Computed values

[GGA-PBEsol] trigonal tellurium in P3₁21, +1% (0001) biaxial strain: volume = 32.2 Å³/atom; vs measured: unstrained Te (P3121): volume = 33.94 Å³/atom (diffraction)
[PET-OMat-S (machine-learned potential)] LiH2OI in Cmcm: volume = 15.6 Å³/atom
[GGA-PBEsol] AuInO in Cmme, -3% (100) biaxial strain: volume = 19.4 Å³/atom
[GGA-PBE] HfO₆PbSrTi in I-4: volume = 13.2 Å³/atom